Pb2SnSTeSe in Cm, monoclinic was studied in HSE06, where its calculated minimum direct band gap equals 0.451 eV.

B5AlN4P2 in R3 was studied in PBEsol, where its cell volume per atom equals 8.8 Å3/atom.

Within rSCAN, CdHgSTe in P3m1, trigonal (remark: doubtful: it includes the strain energy of another functional's geometry) is found to have an E_form of -0.44 eV/atom.

P2Br3I3 in P-6 (at 3 GPa) was studied in r2SCAN+D3(BJ), where its lattice constant a equals 6.619 Å, its unit cell dimension c equals 6.154 Å, its D_calc equals 4.852 g/cm3, its mean distance to the closest neighbouring atom equals 2.422 Å and its average P-site bond length (3 nearest neighbors) equals 2.422 Å.

In experiments on unstrained Mg2V2O7 (P-1), the volume is 12.13 Å³/atom (diffraction). Within PBEsol, Mg2V2O7 (magnesium pyrovanadate) in P-1, triclinic (+3% biaxial strain in the (001) plane) is found to have a cell volume per atom of 12.5 Å3/atom.

Mg5OSe4 in Immm, orthorhombic was studied in HSE06, where its E_form equals -1.49 eV/atom.

Within MS2, icosahedral boron arsenide (B6As) (+1.5% shear strain between [0001] and [11-20]) is found to have a harmonic mean of the directional hole effective masses of 0.577 m_0, a strain energy of 1.211 meV/atom and a τ_shear of 2.815 GPa.

K5AgO2Se in P4/mmm, tetragonal was studied in r2SCAN+rVV10, where its cell volume per atom equals 27.8 Å3/atom.

Within rev-vdW-DF2, Pd2TeSe3 in Pc, monoclinic (+1.5% biaxial strain in the (010) plane) is found to have a longest Te bond length in the first coordination shell of 2.716 Å and an out-of-plane strain normal to (010) of -1.596 %.

Within r²SCAN, CrNi5P in P4/mmm, tetragonal is found to have a calculated energy band gap of 0.00 eV.

Within PBEsol, TiNiAl6 in C2/m, monoclinic (at 5 GPa) is found to have a cell volume per atom of 14.2 Å3/atom.

Within r²SCAN, Li10SiP2Se12 in P42mc (-1% uniaxial strain along [100]) is found to have a m_e* of 0.48 m_0.

Within LDA, CoNi4Ag3 in Cmmm, orthorhombic is found to have a net spin moment of 0.45 μB per atom.

Cu in Im-3m was studied in PBEsol, where its mean density of states in a window of roughly ±0.2 eV centred on E_F equals 0.312 states/eV per atom, its Fermi velocity averaged over the Fermi surface equals 10.67 10⁵ m/s, its stiffness matrix element C11 equals 161.9 GPa, its stiffness matrix element C12 equals 173.6 GPa and its stiffness matrix element C44 equals 120.2 GPa.

Within r²SCAN, MnFe2SiGe in Pmma is found to have a mean density of states in a window of roughly ±0.4 eV centred on E_F of 0.569 states/eV per atom, a spin polarization ratio near the Fermi energy of -27.98 %, a largest on-site spin moment of 3.271 Bohr magnetons and a total energy with respect to the P2/m-ordered phase of -2.339 meV/atom.

MnFeGe in P6_3/mmc, hexagonal was studied in WC, where its calculated energy band gap equals 0.00 eV.